Relaxed structures from a DFT study of Gd on Zn's site in ZnTe (F-43m)

They can include metastable forms and reference structures, such as a clean host or a free molecule. Learned potentials proposed many of the starting structures, and made any amorphous part.

A periodic cell (GdTe27Zn26, charge +1), relaxed in r2SCAN+rVV10 with forces of up to 0.19 eV/Å left:
54
Lattice="9.1221 0 -9.1221 0 9.1221 -9.1221 9.1221 9.1221 0" pbc="T T T"
Zn 12.021 12.022 -18.195
Zn 15.076 15.102 -18.032
Te 10.403 10.414 -16.962
Te 13.566 13.563 -16.693
Te 16.626 16.637 -16.508
Zn 12.02 9.196 -15.346
Zn 9.171 12.023 -15.344
Zn 15.223 12.18 -15.194
Zn 9.191 6.053 -15.097
Te 13.574 10.672 -13.794
Te 10.672 13.565 -13.8
Te 10.678 7.641 -13.652
Te 16.719 13.682 -13.666
Te 13.694 16.71 -13.669
Te 7.635 10.684 -13.639
Zn 15.107 9.359 -12.258
Zn 9.336 15.105 -12.287
Zn 6.11 6.106 -12.132
Zn 12.195 6.12 -12.144
Zn 9.132 9.138 -12.135
Zn 12.172 12.18 -12.146
Te 16.673 10.825 -10.691
Te 10.855 16.639 -10.733
Te 10.69 4.596 -10.606
Te 7.622 7.612 -10.623
Te 13.752 7.647 -10.59
Te 4.606 10.684 -10.606
Te 10.661 10.658 -10.622
Te 13.697 13.681 -10.645
Te 7.652 13.757 -10.591
Zn 3.146 6.052 -9.051
Zn 9.136 6.106 -9.108
Zn 6.11 9.137 -9.111
Zn 12.175 9.188 -9.062
Zn 9.18 12.18 -9.065
Zn 6.055 3.144 -9.041
Te 7.637 4.597 -7.553
Te 4.592 7.641 -7.564
Te 10.66 7.619 -7.585
Te 7.624 10.658 -7.583
Te 13.704 10.681 -7.558
Te 10.677 13.709 -7.565
Zn 12.17 6.102 -6.074
Zn 9.184 9.188 -6.069
Zn 6.041 0.085 -5.968
Zn 3.074 3.09 -6.046
Zn 6.1 6.12 -6.047
Te 4.591 4.602 -4.53
Te 7.654 7.649 -4.49
Te 10.685 10.679 -4.537
Zn 3.153 0.085 -3.076
Zn 0.079 3.143 -3.065
Zn 6.1 3.095 -3.021
Gd 7.972 7.939 -1.148

A periodic cell (GdTe27Zn26, charge -1), relaxed in r2SCAN+rVV10 with forces of up to 0.10 eV/Å left:
54
Lattice="9.1221 0 -9.1221 0 9.1221 -9.1221 9.1221 9.1221 0" pbc="T T T"
Te 13.648 13.62 -16.687
Te 10.743 10.677 -16.62
Te 16.513 16.615 -16.589
Zn 9.101 6.106 -15.184
Zn 12.262 9.184 -15.102
Zn 15.089 12.069 -15.119
Te 10.619 7.622 -13.703
Te 7.582 10.666 -13.691
Te 10.682 13.617 -13.718
Te 16.682 13.703 -13.747
Te 13.653 16.733 -13.714
Te 13.816 10.459 -13.548
Zn 12.246 12.067 -12.272
Zn 9.098 3.136 -12.199
Zn 12.116 6.095 -12.169
Zn 9.112 9.143 -12.167
Zn 15.176 15.204 -12.188
Te 16.366 10.912 -11.003
Te 10.784 16.605 -10.856
Te 7.57 7.607 -10.669
Te 13.574 7.599 -10.654
Te 4.55 10.666 -10.66
Te 10.621 10.677 -10.667
Te 7.575 13.729 -10.667
Te 13.621 13.701 -10.679
Te 10.619 4.559 -10.646
Gd 18.032 9.197 -9.349
Zn 9.083 12.193 -9.156
Zn 6.046 3.13 -9.144
Zn 12.146 3.065 -9.122
Zn 3.06 6.102 -9.139
Zn 9.1 6.106 -9.141
Zn 15.05 6.063 -9.136
Zn 6.072 9.143 -9.127
Zn 12.121 9.144 -9.139
Te 7.598 4.556 -7.622
Te 4.539 7.62 -7.622
Te 10.622 7.612 -7.622
Te 7.572 10.677 -7.618
Te 13.646 10.683 -7.627
Te 10.599 13.734 -7.641
Zn 3.008 3.103 -6.111
Zn 9.119 3.063 -6.094
Zn 6.074 6.092 -6.127
Zn 12.131 6.072 -6.113
Zn 9.105 9.144 -6.123
Zn 6.003 0.072 -6.047
Te 7.594 7.595 -4.672
Te 4.538 4.587 -4.582
Te 10.614 10.683 -4.594
Zn 9.107 6.056 -3.196
Zn 3.075 0.071 -3.119
Zn 6.07 3.088 -3.05
Zn 7.127 7.948 -1.998

A periodic cell (GdTe27Zn26, charge -3), relaxed in r2SCAN+rVV10 with forces of up to 0.15 eV/Å left:
54
Lattice="9.1221 0 -9.1221 0 9.1221 -9.1221 9.1221 9.1221 0" pbc="T T T"
Te 16.735 16.819 -16.814
Te 10.72 10.775 -16.661
Te 13.701 13.698 -16.682
Zn 18.151 15.291 -15.315
Zn 12.161 9.234 -15.17
Zn 15.086 12.097 -15.09
Te 16.691 13.779 -13.796
Te 10.587 7.625 -13.734
Te 7.561 10.68 -13.746
Te 10.666 13.626 -13.695
Te 13.685 16.678 -13.678
Te 13.697 10.502 -13.605
Zn 12.119 6.139 -12.177
Zn 9.094 9.181 -12.2
Zn 12.29 12.187 -12.184
Zn 12.17 18.173 -12.166
Zn 15.105 15.101 -12.1
Te 16.182 11.165 -11.254
Te 10.616 4.564 -10.673
Te 7.561 7.615 -10.695
Te 4.535 10.66 -10.669
Te 10.612 10.681 -10.666
Te 7.557 13.741 -10.675
Te 10.712 16.554 -10.737
Te 13.575 7.611 -10.616
Te 13.754 13.568 -10.508
Gd 18.078 9.684 -9.722
Zn 9.077 12.204 -9.156
Zn 12.21 15.115 -9.198
Zn 12.194 3.121 -9.1
Zn 9.04 6.07 -9.138
Zn 15.159 6.161 -9.081
Zn 6.051 9.122 -9.123
Zn 12.08 9.127 -9.109
Zn 6.951 1.932 -8.357
Te 7.462 4.566 -7.699
Te 4.466 7.631 -7.636
Te 10.573 7.569 -7.615
Te 7.552 10.675 -7.614
Te 10.601 13.695 -7.609
Te 13.552 10.609 -7.541
Zn 9.064 3.183 -6.163
Zn 6.047 6.117 -6.164
Zn 12.118 6.078 -6.075
Zn 9.06 9.114 -6.111
Zn 15.17 9.075 -6.12
Zn 12.087 12.162 -6.059
Te 7.547 7.585 -4.654
Te 4.508 4.594 -4.585
Te 10.607 10.599 -4.548
Zn 9.104 6.084 -3.189
Zn 9.097 12.254 -3.164
Zn 6.062 3.08 -3.075
Zn 7.038 8.276 -2.038

A periodic cell (GdTe27Zn26, charge -2, atomic moments summing to 0.5 μB), relaxed in r2SCAN+rVV10 with forces of up to 0.16 eV/Å left:
54
Lattice="9.1221 0 -9.1221 0 9.1221 -9.1221 9.1221 9.1221 0" pbc="T T T"
Te 10.714 10.713 -16.65
Te 13.69 13.66 -16.678
Te 16.679 16.721 -16.718
Zn 18.188 15.214 -15.256
Zn 6.095 9.092 -15.178
Zn 12.163 9.133 -15.197
Zn 12.16 15.198 -15.203
Zn 15.102 12.081 -15.108
Te 10.596 7.585 -13.721
Te 13.693 10.454 -13.667
Te 7.595 10.667 -13.681
Te 10.689 13.659 -13.671
Te 16.728 13.691 -13.746
Te 13.691 16.708 -13.671
Zn 12.255 12.082 -12.256
Zn 12.114 6.079 -12.182
Zn 9.129 9.137 -12.172
Zn 15.199 15.142 -12.159
Zn 3.064 9.091 -12.143
Te 16.117 11.02 -11.275
Te 7.583 7.599 -10.658
Te 13.57 7.576 -10.656
Te 10.632 10.666 -10.654
Te 7.585 13.754 -10.657
Te 10.649 16.718 -10.677
Te 10.619 4.538 -10.644
Te 4.563 10.667 -10.647
Te 13.628 13.68 -10.626
Gd 17.855 9.641 -9.512
Zn 12.115 15.208 -9.175
Zn 12.18 3.086 -9.095
Zn 9.112 6.091 -9.129
Zn 15.111 6.128 -9.096
Zn 6.07 9.137 -9.11
Zn 12.143 9.13 -9.127
Zn 15.206 12.125 -9.118
Zn 9.089 12.203 -9.149
Te 7.598 4.533 -7.627
Te 4.522 7.585 -7.642
Te 10.639 7.596 -7.606
Te 13.681 10.618 -7.585
Te 7.587 10.666 -7.606
Te 10.631 13.681 -7.611
Zn 9.147 3.087 -6.063
Zn 6.062 6.075 -6.13
Zn 9.118 9.13 -6.1
Zn 12.142 12.129 -6.097
Te 7.594 7.569 -4.677
Te 4.533 4.56 -4.587
Te 10.656 10.617 -4.558
Zn 9.15 6.128 -3.127
Zn 9.132 12.154 -3.056
Zn 6.083 3.093 -3.039
Zn 7.111 8.054 -2.019

A periodic cell (GdTe27Zn26, atomic moments summing to 0.6 μB), relaxed in r2SCAN+rVV10 with forces of up to 0.19 eV/Å left:
54
Lattice="9.1221 0 -9.1221 0 9.1221 -9.1221 9.1221 9.1221 0" pbc="T T T"
Zn 12.034 12.033 -18.191
Zn 15.043 15.124 -18.005
Te 10.437 10.435 -16.932
Te 13.595 13.528 -16.667
Te 16.661 16.683 -16.593
Zn 12.048 9.22 -15.317
Zn 9.174 12.032 -15.336
Zn 12.184 15.183 -15.183
Zn 9.153 6.101 -15.136
Te 10.699 13.526 -13.776
Te 10.672 7.644 -13.658
Te 13.628 10.64 -13.739
Te 7.618 10.675 -13.656
Te 16.73 13.703 -13.666
Te 13.684 16.712 -13.678
Zn 9.369 15.119 -12.321
Zn 9.176 3.138 -12.165
Zn 3.102 9.159 -12.18
Zn 15.177 9.352 -12.182
Zn 6.102 6.114 -12.141
Zn 12.176 6.127 -12.138
Zn 9.129 9.147 -12.145
Zn 12.207 12.154 -12.12
Te 10.765 16.685 -10.699
Te 10.691 4.593 -10.609
Te 7.623 7.613 -10.62
Te 4.589 10.673 -10.624
Te 10.657 10.65 -10.609
Te 16.78 10.848 -10.585
Te 13.695 13.705 -10.636
Te 7.644 13.751 -10.603
Te 13.658 7.616 -10.533
Zn 6.076 3.139 -9.07
Zn 3.104 6.104 -9.09
Zn 9.137 6.096 -9.104
Zn 6.101 9.148 -9.113
Zn 9.175 12.198 -9.07
Zn 12.163 9.181 -9.025
Te 7.63 4.595 -7.551
Te 4.585 7.647 -7.572
Te 10.672 7.593 -7.571
Te 7.64 10.649 -7.584
Te 13.707 10.696 -7.559
Te 10.673 13.733 -7.57
Zn 6.106 6.135 -6.063
Zn 9.222 9.18 -6.074
Zn 6.056 0.038 -6.017
Zn 3.074 3.109 -6.048
Zn 6.127 12.153 -6.037
Te 7.715 7.614 -4.576
Te 4.595 4.625 -4.528
Te 10.689 10.697 -4.534
Zn 6.1 3.096 -3.02
Gd 7.78 7.874 -1.342

A periodic cell (GdTe27Zn26, charge +1), relaxed in r2SCAN+rVV10:
54
Lattice="9.1221 0 -9.1221 0 9.1221 -9.1221 9.1221 9.1221 0" pbc="T T T"
Te 10.684 10.713 -16.67
Te 13.642 13.645 -16.699
Te 16.494 16.518 -16.468
Zn 12.178 9.111 -15.169
Te 10.642 7.606 -13.659
Te 7.602 10.65 -13.651
Te 13.66 10.661 -13.685
Te 10.645 13.655 -13.697
Te 16.706 13.66 -13.654
Te 13.674 16.718 -13.668
Zn 12.179 6.096 -12.154
Zn 15.156 9.131 -12.19
Zn 6.084 6.094 -12.139
Zn 9.116 9.124 -12.14
Zn 12.145 12.163 -12.139
Te 10.869 16.537 -10.836
Te 16.603 10.811 -10.738
Te 10.649 4.588 -10.632
Te 7.596 7.601 -10.63
Te 13.681 7.613 -10.625
Te 10.634 10.637 -10.628
Te 4.581 10.654 -10.627
Te 7.606 13.691 -10.618
Te 13.687 13.667 -10.636
Gd 9.033 18.033 -9.166
Zn 3.116 6.024 -9.054
Zn 15.114 6.014 -9.132
Zn 9.118 6.101 -9.111
Zn 6.09 9.128 -9.111
Zn 12.15 9.129 -9.107
Zn 9.12 12.157 -9.109
Zn 6.031 3.108 -9.047
Te 7.598 4.588 -7.581
Te 4.571 7.611 -7.583
Te 10.637 7.603 -7.593
Te 7.6 10.639 -7.594
Te 13.662 10.649 -7.589
Te 10.633 13.68 -7.591
Zn 3.041 3.061 -6.065
Zn 9.079 3.072 -6.05
Zn 6.078 6.099 -6.052
Zn 12.148 6.095 -6.076
Zn 9.123 9.13 -6.082
Zn 6.086 12.158 -6.08
Zn 6.004 0.08 -5.988
Zn 0.044 6.015 -5.982
Te 10.637 10.65 -4.566
Te 4.561 4.566 -4.548
Te 7.6 7.62 -4.547
Zn 3.111 0.083 -3.095
Zn 0.056 3.103 -3.068
Zn 9.089 6.028 -3.101
Zn 6.085 3.069 -3.026
Zn 3.055 3.07 -0.034

A periodic cell (GdTe27Zn26, charge +1), relaxed in r2SCAN+rVV10:
54
Lattice="9.1221 0 -9.1221 0 9.1221 -9.1221 9.1221 9.1221 0" pbc="T T T"
Te 10.578 10.613 -16.775
Te 13.602 13.628 -16.725
Te 16.473 16.503 -16.438
Zn 12.118 9.105 -15.224
Zn 15.175 12.155 -15.221
Zn 9.155 6.006 -15.089
Te 10.623 7.609 -13.659
Te 13.611 10.647 -13.729
Te 7.586 10.665 -13.657
Te 10.61 13.629 -13.749
Te 16.675 13.649 -13.668
Te 13.65 16.723 -13.7
Zn 15.12 9.153 -12.218
Zn 12.112 12.159 -12.173
Zn 15.175 15.219 -12.165
Zn 12.163 6.106 -12.149
Zn 9.093 9.131 -12.146
Te 10.899 16.503 -10.877
Te 16.574 10.815 -10.762
Te 7.569 7.6 -10.651
Te 13.664 13.653 -10.67
Te 10.627 4.588 -10.64
Te 13.668 7.627 -10.628
Te 10.614 10.645 -10.639
Te 4.572 10.668 -10.641
Te 7.604 13.719 -10.615
Zn 6.012 3.114 -9.075
Zn 3.119 6.009 -9.064
Zn 15.092 6.026 -9.119
Zn 9.096 6.108 -9.127
Zn 6.077 9.134 -9.126
Zn 12.133 9.143 -9.114
Zn 9.111 12.169 -9.113
Te 7.577 4.589 -7.602
Te 4.559 7.61 -7.6
Te 10.616 7.612 -7.609
Te 7.586 10.647 -7.606
Te 13.648 10.662 -7.601
Te 10.622 13.69 -7.593
Zn 9.059 3.029 -6.115
Zn 3.037 3.078 -6.069
Zn 6.068 6.107 -6.061
Zn 12.121 6.089 -6.099
Zn 9.115 9.146 -6.09
Zn 5.988 0.101 -5.997
Te 7.589 7.632 -4.557
Te 10.63 10.665 -4.574
Te 4.55 4.584 -4.549
Zn 3.109 0.094 -3.111
Zn 0.035 3.108 -3.08
Zn 9.089 6.022 -3.138
Zn 6.081 3.098 -3.026
Gd 8.928 8.784 -0.171
Zn 2.998 3.031 -0.039

A periodic cell (GdTe27Zn26, atomic moments summing to 0.6 μB), relaxed in r2SCAN+rVV10 with forces of up to 0.16 eV/Å left:
54
Lattice="9.1221 0 -9.1221 0 9.1221 -9.1221 9.1221 9.1221 0" pbc="T T T"
Te 10.811 10.571 -16.821
Te 13.684 13.65 -16.739
Te 16.658 16.609 -16.655
Zn 9.343 12.217 -15.233
Zn 15.066 18.02 -15.039
Te 10.664 7.563 -13.717
Te 7.574 10.559 -13.662
Te 13.692 10.614 -13.706
Te 16.709 13.649 -13.694
Te 10.646 13.706 -13.647
Te 13.533 16.635 -13.59
Zn 9.15 9.052 -12.175
Zn 12.151 12.106 -12.209
Zn 15.201 15.177 -12.183
Zn 9.192 15.283 -12.083
Zn 12.028 18.189 -12.05
Te 10.68 4.543 -10.684
Te 7.592 7.568 -10.67
Te 13.708 7.567 -10.67
Te 4.579 10.601 -10.696
Te 10.638 10.608 -10.66
Te 16.734 10.646 -10.741
Te 7.623 13.662 -10.667
Te 13.554 13.741 -10.711
Te 10.46 16.862 -10.496
Zn 15.172 12.328 -9.378
Zn 9.177 6.093 -9.2
Zn 12.177 9.078 -9.167
Zn 3.107 12.163 -9.181
Zn 12.044 15.314 -9.191
Zn 6.075 9.11 -9.139
Zn 9.122 12.154 -9.13
Zn 6.074 15.156 -9.141
Gd 7.802 1.36 -7.738
Te 7.601 4.602 -7.679
Te 4.574 7.554 -7.641
Te 10.648 7.587 -7.622
Te 7.602 10.615 -7.623
Te 13.726 10.593 -7.634
Te 10.658 13.661 -7.63
Zn 3.062 3.043 -6.106
Zn 12.143 6.034 -6.127
Zn 6.086 6.099 -6.087
Zn 3.095 9.082 -6.096
Zn 9.125 9.123 -6.088
Zn 6.081 12.14 -6.103
Zn 9.131 15.148 -6.068
Te 4.591 4.538 -4.593
Te 7.627 7.574 -4.573
Te 10.671 10.622 -4.591
Zn 3.071 6.072 -3.076
Zn 6.086 9.105 -3.08
Zn 9.153 12.181 -3.091
Zn 6.086 3.042 -3.045

A periodic cell (GdTe27Zn26, charge -1), relaxed in r2SCAN+rVV10 with forces of up to 0.12 eV/Å left:
54
Lattice="9.1221 0 -9.1221 0 9.1221 -9.1221 9.1221 9.1221 0" pbc="T T T"
Zn 15.281 15.324 -18.171
Te 16.911 16.767 -16.79
Te 10.558 10.628 -16.723
Te 13.72 13.746 -16.709
Zn 15.328 18.18 -15.32
Zn 12.119 9.172 -15.189
Zn 15.162 12.193 -15.185
Zn 18.198 15.227 -15.224
Te 13.807 16.629 -13.795
Te 10.615 7.606 -13.666
Te 7.551 10.638 -13.663
Te 13.66 10.662 -13.66
Te 10.606 13.665 -13.694
Te 16.635 13.764 -13.724
Zn 17.585 11.863 -12.297
Zn 12.299 18.035 -12.339
Zn 9.103 9.146 -12.152
Zn 6.064 6.08 -12.11
Zn 12.1 6.072 -12.127
Zn 15.137 9.2 -12.051
Zn 12.133 12.185 -12.145
Te 10.683 16.683 -10.707
Te 10.536 4.549 -10.643
Te 13.613 7.537 -10.618
Te 7.561 7.628 -10.614
Te 4.452 10.641 -10.643
Te 10.631 10.639 -10.614
Te 7.578 13.695 -10.624
Te 13.656 13.684 -10.616
Te 16.424 10.227 -10.077
Zn 6.024 3.073 -9.082
Zn 3.025 6.093 -9.094
Zn 9.064 6.082 -9.083
Zn 12.171 9.118 -9.094
Zn 6.025 9.163 -9.097
Zn 9.115 12.195 -9.109
Zn 12.118 3.202 -8.937
Te 7.533 4.597 -7.55
Te 4.526 7.621 -7.574
Te 10.607 7.591 -7.598
Te 7.573 10.668 -7.585
Te 10.65 13.667 -7.568
Te 13.667 10.622 -7.548
Zn 9.073 3.04 -6.083
Zn 3.107 3.057 -6.078
Zn 12.12 6.076 -6.081
Zn 9.111 9.139 -6.071
Zn 6.068 6.162 -6.012
Te 10.804 10.543 -4.644
Te 4.545 4.596 -4.527
Te 7.574 7.684 -4.498
Zn 9.101 6.091 -3.056
Zn 6.046 3.059 -3.015
Gd 1.082 1.456 -1.579

A periodic cell (GdTe27Zn26, charge -2, atomic moments summing to 0.5 μB), relaxed in r2SCAN+rVV10 with forces of up to 0.17 eV/Å left:
54
Lattice="9.1221 0 -9.1221 0 9.1221 -9.1221 9.1221 9.1221 0" pbc="T T T"
Zn 15.116 15.126 -18.221
Te 10.634 10.72 -16.697
Te 13.686 13.587 -16.681
Te 16.66 16.567 -16.681
Zn 12.183 9.243 -15.203
Zn 12.174 15.174 -15.241
Zn 15.213 18.169 -15.208
Zn 15.25 12.183 -15.064
Te 10.636 7.638 -13.757
Te 7.576 10.636 -13.707
Te 16.902 13.623 -13.651
Te 10.671 13.657 -13.682
Te 13.705 16.655 -13.703
Te 13.769 10.515 -13.635
Zn 15.282 15.104 -12.268
Zn 12.121 6.114 -12.218
Zn 9.113 9.107 -12.188
Zn 12.256 12.109 -12.223
Zn 9.15 15.193 -12.198
Te 16.21 11.392 -11.133
Te 10.606 4.58 -10.761
Te 7.56 7.597 -10.678
Te 4.489 10.642 -10.686
Te 10.638 10.638 -10.679
Te 7.575 13.676 -10.674
Te 13.537 13.828 -10.67
Te 10.545 16.785 -10.69
Te 13.638 7.535 -10.631
Gd 17.632 9.584 -9.443
Zn 12.093 3.137 -9.156
Zn 9.104 6.047 -9.203
Zn 12.125 9.09 -9.159
Zn 6.049 9.16 -9.158
Zn 12.027 15.318 -9.182
Zn 9.102 12.156 -9.145
Zn 14.982 12.308 -9.079
Te 10.624 7.535 -7.653
Te 10.646 13.68 -7.652
Te 7.555 4.58 -7.611
Te 4.504 7.64 -7.644
Te 7.582 10.642 -7.617
Te 13.685 10.579 -7.63
Zn 12.194 12.165 -6.153
Zn 9.115 3.089 -6.072
Zn 6.051 6.153 -6.114
Zn 9.144 9.107 -6.147
Zn 9.112 15.148 -6.07
Te 10.709 10.61 -4.702
Te 4.553 4.577 -4.608
Te 7.636 7.59 -4.613
Zn 6.04 3.038 -3.06
Zn 12.137 9.056 -3.121
Zn 6.504 8.881 -2.594
Zn 0.864 1.951 -2.162

A periodic cell (GdTe27Zn26, charge -1), relaxed in r2SCAN+rVV10 with forces of up to 0.17 eV/Å left:
54
Lattice="9.1221 0 -9.1221 0 9.1221 -9.1221 9.1221 9.1221 0" pbc="T T T"
Zn 12.016 12.01 -18.198
Zn 15.025 15.112 -18.003
Te 10.516 10.382 -16.852
Te 13.581 13.511 -16.673
Te 16.661 16.695 -16.663
Zn 9.168 12.01 -15.352
Zn 9.139 6.141 -15.168
Zn 12.132 9.216 -15.234
Zn 12.181 15.176 -15.185
Te 10.692 13.512 -13.786
Te 7.6 10.658 -13.668
Te 13.652 10.721 -13.708
Te 16.738 13.717 -13.677
Te 13.679 16.719 -13.685
Te 10.681 7.633 -13.646
Zn 9.368 15.113 -12.341
Zn 9.115 3.095 -12.157
Zn 6.091 6.113 -12.152
Zn 9.126 9.146 -12.153
Zn 12.176 6.109 -12.11
Zn 15.25 9.534 -12.109
Zn 12.186 12.181 -12.115
Te 10.703 16.696 -10.7
Te 10.682 4.57 -10.629
Te 7.622 7.603 -10.621
Te 4.58 10.659 -10.644
Te 10.645 10.655 -10.609
Te 13.683 13.72 -10.629
Te 7.628 13.77 -10.619
Te 13.621 7.544 -10.479
Te 17.107 10.918 -10.254
Zn 6.08 3.097 -9.131
Zn 3.075 6.143 -9.099
Zn 9.14 6.06 -9.104
Zn 6.093 9.147 -9.115
Zn 9.151 12.224 -9.091
Zn 12.159 9.158 -9.044
Te 7.614 4.57 -7.563
Te 4.6 7.635 -7.558
Te 10.664 7.581 -7.581
Te 7.635 10.655 -7.592
Te 13.684 10.695 -7.579
Te 10.663 13.743 -7.578
Zn 6.056 0.02 -6.06
Zn 3.067 3.11 -6.056
Zn 6.136 6.11 -6.065
Zn 9.205 9.157 -6.085
Zn 6.127 12.178 -6.051
Te 7.768 7.547 -4.617
Te 10.666 10.697 -4.558
Te 4.586 4.625 -4.536
Zn 3.062 0.021 -3.062
Zn 6.1 3.103 -3.024
Gd 7.652 7.944 -1.469

A periodic cell (GdTe27Zn26, charge -2, atomic moments summing to 0.5 μB), relaxed in r2SCAN+rVV10 with forces of up to 0.14 eV/Å left:
54
Lattice="9.1221 0 -9.1221 0 9.1221 -9.1221 9.1221 9.1221 0" pbc="T T T"
Te 10.706 10.717 -16.661
Te 13.68 13.675 -16.675
Te 16.632 16.781 -16.723
Zn 18.176 15.279 -15.296
Zn 12.155 9.136 -15.214
Zn 6.045 9.107 -15.139
Zn 15.089 12.079 -15.12
Te 16.709 13.746 -13.805
Te 10.588 7.603 -13.725
Te 13.679 10.455 -13.678
Te 7.589 10.674 -13.678
Te 10.693 13.646 -13.651
Te 13.675 16.688 -13.636
Zn 12.123 6.107 -12.19
Zn 9.118 9.144 -12.165
Zn 12.269 12.081 -12.229
Zn 3.057 9.096 -12.128
Zn 15.186 15.116 -12.134
Te 16.191 11.013 -11.411
Te 10.632 4.555 -10.653
Te 7.581 7.59 -10.659
Te 13.566 7.603 -10.651
Te 10.681 16.68 -10.655
Te 4.565 10.669 -10.639
Te 10.624 10.664 -10.643
Te 13.708 13.587 -10.573
Te 7.576 13.762 -10.639
Gd 17.852 9.662 -9.545
Zn 12.174 15.149 -9.181
Zn 12.182 3.092 -9.092
Zn 9.101 6.081 -9.125
Zn 15.101 6.146 -9.09
Zn 6.076 9.126 -9.111
Zn 12.121 9.127 -9.105
Zn 15.354 11.914 -9.094
Zn 9.082 12.2 -9.141
Te 7.595 4.52 -7.637
Te 4.524 7.58 -7.644
Te 10.619 7.587 -7.598
Te 13.637 10.615 -7.556
Te 7.583 10.66 -7.6
Te 10.615 13.695 -7.61
Zn 9.145 3.1 -6.063
Zn 6.071 6.064 -6.147
Zn 12.143 6.079 -6.064
Zn 9.106 9.127 -6.085
Zn 12.125 12.152 -6.086
Te 7.596 7.545 -4.675
Te 4.534 4.571 -4.583
Te 10.649 10.621 -4.549
Zn 0.025 3.139 -3.137
Zn 9.149 6.122 -3.111
Zn 6.085 3.102 -3.032
Zn 7.092 8.079 -2.04

A periodic cell (GdTe64Zn63, charge +1), relaxed in r2SCAN+rVV10 with forces of up to 0.14 eV/Å left:
128
Lattice="-12.1628 0 12.1628 0 12.1628 12.1628 -12.1628 12.1628 0" pbc="T T T"
Zn -6.072 6.081 0.016
Zn -9.033 9.056 0.046
Zn -3.103 3.131 0.054
Zn -3.109 0.048 3.132
Zn -6.085 3.069 3.068
Zn -9.098 6.081 3.066
Zn -12.118 9.057 3.13
Te -4.548 4.575 4.577
Te -7.59 7.615 4.573
Te -10.632 10.652 4.564
Te -13.674 13.694 4.567
Zn -0.022 5.993 5.993
Zn -6.165 12.141 5.998
Zn -6.078 0.015 6.086
Zn -9.095 3.069 6.079
Zn -12.147 6.08 6.092
Zn -6.08 6.09 6.084
Zn -15.204 9.121 6.096
Zn -9.123 9.13 6.089
Zn -3.039 9.128 6.099
Zn -12.174 12.154 6.083
Zn -15.199 15.21 6.093
Zn -9.141 15.184 6.05
Te -7.586 4.575 7.615
Te -10.638 7.603 7.606
Te -4.551 7.612 7.612
Te -13.686 10.637 7.606
Te -7.595 10.644 7.617
Te -16.721 13.685 7.605
Te -10.646 13.677 7.602
Te -13.679 16.731 7.62
Zn -9.03 0.049 9.055
Zn -12.109 3.131 9.061
Zn -15.203 6.096 9.123
Zn -9.116 6.095 9.129
Zn -3.039 6.102 9.123
Zn -18.23 9.121 9.122
Zn -12.164 9.123 9.123
Zn -6.064 9.128 9.124
Zn -15.203 12.163 9.122
Zn -9.13 12.169 9.127
Zn -18.233 15.21 9.127
Zn -12.157 15.197 9.127
Zn -6.114 15.225 9.128
Zn -9.097 18.211 9.13
Te -13.684 7.602 10.642
Te -7.591 7.619 10.649
Te -16.719 10.637 10.64
Te -10.643 10.641 10.644
Te -13.682 13.681 10.644
Te -7.6 13.68 10.649
Te -16.705 16.731 10.647
Te -10.642 16.724 10.649
Te -10.622 4.565 10.658
Te -4.492 10.668 10.676
Te -19.758 13.694 10.652
Te -13.652 19.833 10.674
Gd -1.153 10.987 11.011
Zn -6.17 5.993 12.141
Zn -12.171 6.082 12.155
Zn -15.202 9.123 12.162
Zn -9.13 9.129 12.169
Zn -18.242 12.154 12.152
Zn -12.162 12.165 12.164
Zn -6.083 12.198 12.199
Zn -21.414 15.07 12.221
Zn -15.198 15.197 12.169
Zn -9.118 15.209 12.177
Zn -12.129 18.245 12.197
Zn -15.34 21.158 12.365
Te -23.023 13.464 13.466
Te -13.669 4.565 13.703
Te -16.72 7.603 13.687
Te -10.646 7.601 13.68
Te -13.682 10.641 13.683
Te -7.599 10.646 13.684
Te -19.762 10.653 13.694
Te -16.724 13.677 13.679
Te -10.64 13.682 13.685
Te -4.563 13.703 13.709
Te -19.841 16.643 13.664
Te -13.676 16.724 13.684
Te -7.597 16.726 13.692
Te -16.846 19.636 13.745
Te -10.62 19.762 13.706
Te -13.779 22.71 13.857
Zn -21.413 12.228 15.076
Zn -24.268 15.07 15.074
Zn -9.143 6.048 15.183
Zn -15.197 6.095 15.21
Zn -18.237 9.13 15.203
Zn -12.156 9.129 15.196
Zn -6.118 9.126 15.226
Zn -15.198 12.169 15.196
Zn -9.117 12.178 15.209
Zn -18.274 15.185 15.184
Zn -12.148 15.209 15.208
Zn -15.195 18.211 15.229
Te -22.824 16.644 16.647
Te -13.677 7.619 16.735
Te -16.708 10.644 16.731
Te -10.641 10.646 16.726
Te -19.836 13.661 16.652
Te -13.676 13.681 16.726
Te -7.597 13.689 16.729
Te -16.752 16.704 16.708
Te -10.634 16.726 16.729
Te -19.781 19.73 16.707
Te -16.753 22.787 16.749
Te -13.694 19.731 16.753
Zn -9.1 9.126 18.208
Zn -12.127 12.198 18.243
Zn -15.197 15.225 18.211
Zn -18.249 18.238 18.239
Te -16.839 13.737 19.649
Te -22.744 19.637 19.643
Te -19.78 16.704 19.737
Te -13.698 16.74 19.743
Te -19.74 22.786 19.736
Te -13.65 10.67 19.834
Te -10.618 13.703 19.763
Te -16.73 19.755 19.759
Zn -24.123 21.16 21.149
Zn -15.319 12.374 21.171
Te -13.757 13.85 22.733
Te -22.63 22.709 22.71
Te -16.747 16.741 22.79
Te -19.736 19.731 22.794
